Computed values

orthoferrite samarium ferrite
functional: rVV10
E_form: -2.58 eV/atom
observed: formation enthalpy -1367 kJ/mol, or -2.834 eV/atom (compiled experimental thermochemistry)

CsMnBr3 (caesium manganese bromide) in P63/mmc
functional: r2SCAN+D3
E_form: -1.63 eV/atom

SrGa2O4 (strontium gallate) in P21/c
functional: HSE06+D3
E_form: -2.39 eV/atom

filled skutterudite CeFe4P12 in Im-3
functional: OFR2
E_form: -0.68 eV/atom

ReO3-type scandium(III) fluoride
functional: vdW-DF3-opt2
E_form: -4.09 eV/atom
observed: formation enthalpy -4.296 eV/atom (298 K)

C40 CrSi2 in P6222
functional: AM05
E_form: -0.53 eV/atom
observed: formation enthalpy -24 kcal/mol (C40)

α-BaZn2As2 in Pnma
functional: LAK
E_form: -0.78 eV/atom

Th3Si2 in P4/mbm
functional: SCAN
E_form: -0.63 eV/atom
observed: formation enthalpy -279.6 kJ/mol (298 K)

orthorhombic Ba2SiO4 in Pnma
functional: r2SCAN+D4
E_form: -3.31 eV/atom
observed: formation enthalpy -2287.8 kJ/mol, or -3.3874 eV/atom (298 K)

LuAu2 in I4/mmm
functional: r2SCAN+D3
E_form: -0.92 eV/atom

β-dimolybdenum nitride
functional: revTPSS
E_form: -0.32 eV/atom
observed: formation enthalpy -69.61 kJ/mol (powder, 298 K, combustion calorimetry)

K3SmGa3B12S12I in P6322
functional: LAK
E_form: -0.95 eV/atom

LuNi2B2C (lutetium nickel borocarbide) in I4/mmm
functional: vdW-DF-cx
E_form: -0.55 eV/atom

stannite Cu2ZnGeSe4 in I-42m
functional: revPBE
E_form: -0.33 eV/atom

NbF5 in C2/m
functional: DFT-r2SCAN
E_form: -3.34 eV/atom
observed: formation enthalpy -1814 kJ/mol (at 298 K, by fluorine combustion calorimetry)

KCu4AsS4 in P21
functional: r2SCAN-L
E_form: -0.45 eV/atom

cubic Laves phase HfCo2
functional: r2SCANh
E_form: -0.20 eV/atom
observed: formation enthalpy -118 kJ/mol (by direct synthesis calorimetry)

Heusler Ni2VGa
functional: DFT-PBE
E_form: -0.28 eV/atom

pyrite-type silicon diarsenide in Pa-3
functional: DFT-HSE06
E_form: 0.04 eV/atom
observed: SiAs2 (Pbam): formation enthalpy -11.1 kJ/mol (298 K, direct synthesis drop calorimetry)

NaYbP2S6 in P-1
functional: DFT-r2SCAN
E_form: -0.98 eV/atom

LiZnP in F-43m
functional: PBE0
E_form: -0.66 eV/atom

cubic BAs in F-43m
functional: MS2
E_form: -0.18 eV/atom

tetragonal CsAuCl3 perovskite
functional: PBE0
E_form: -1.14 eV/atom

AlB2-type titanium diboride in P6/mmm
functional: MS2
E_form: -1.07 eV/atom
observed: formation enthalpy -323.84 kJ/mol (AlB2 type, 298 K)